Computed values

formula, symmetry, case, theory, result, lab value
AgYCs2Cl6, "Fm-3m, No. 225", -, PBEsol, harmonic mean of the directional hole effective masses 0.837 mₑ, -
CdMgZn2Se4, P-42m, +2.4% biaxial strain in the (110) plane, PBE, V/N 26.7 A^3/atom, -
ordered Cd0.5Hg0.25Zn0.25Se, "Cm, No. 8", (001) plane strained biaxially by -1%, PBE, cell parameter a 14.14 angstrom; cell parameter along the b axis 4.259 angstrom; unit-cell edge length c 7.542 angstrom; density 5.971 g/cm³; ⟨dNN⟩ 2.578 angstrom; shortest Hg–neighbor distance in the first coordination shell 2.696 angstrom, -
Co3Ti3Ge2Si, "P-6, No. 174", (10-10) plane strained biaxially by -1.5%, PBEsol, V/N 12.9 A^3/atom, -
boron nitride (BN), -, two-dimensional crystal, PBEsol, ionization potential (IP) 5.90 eV, -
In3GaPSb2As, Pmm2, "-3% uniaxial strain along [001], other dimensions held", PET-OMat-S (machine-learned potential), lowest zone-center optical phonon frequency (negative if imaginary) 42.78 cm-1, -
ordered Hf0.25Zr0.5Ti0.25O2, "I-4, No. 82", -, PBE, V/N 11.2 A^3/atom, -
ordered In0.75Ga0.25, "Cmmm, No. 65", -, r2SCAN, V/N 24.3 A^3/atom, -
rhombohedral Al4C3, R-3m, -1.5% biaxial strain in the (0001) plane, LDA, conduction-band effective mass 0.34 mₑ, -
Ni, Fm-3m, -, PBEsol, V/N 10.4 A^3/atom, "volume = 10.94 Å³/atom (293 K, diffraction)"
Ge5Si9, "R3m, No. 160", [0001] axis strained uniaxially by -0.75%, PET-MAD-S 1.6 (machine-learned potential), V/N 20.9 A^3/atom, -
In2TeS, Fmmm, +1% biaxial strain in the (001) plane, PBEsol, V/N 28.4 A^3/atom, -
Ge4SSe3, Pmc21, -2% uniaxial strain along [100], rev-vdW-DF2, cell parameter a 7.520 angstrom; cell parameter along the b axis 4.457 angstrom; unit-cell edge length c 10.89 angstrom; density 5.091 g/cm³; ⟨dNN⟩ 2.521 angstrom; shortest Se–neighbor distance in the first coordination shell 2.577 angstrom, -
ordered W0.5Mo0.5Ru3, "P-6m2, No. 187", -, PET-OMat-S (machine-learned potential), lowest zone-center optical phonon frequency (negative if imaginary) 86.18 cm-1, -
SiSSe, P3m1, -, HSEsol, calculated min. direct gap 2.215 eV, -
ordered ZrMoSe1.5Te2.5, "P3m1, No. 156", in the W2Mo2Se3Te5 lattice, rev-vdW-DF2, DOS near EF (about ±0.4 eV) 0.501 states/eV per atom, -